Simulation summary

crystal & symmetry & experiment & functional & V/N [A^3/atom] \\
\hline
InN & - & volume = 15.39 Å³/atom (diffraction) & DFT-PBEsol & 15.5 \\
Hg₆S₅Se & P3m1 & - & DFT-PBE & 27.7 \\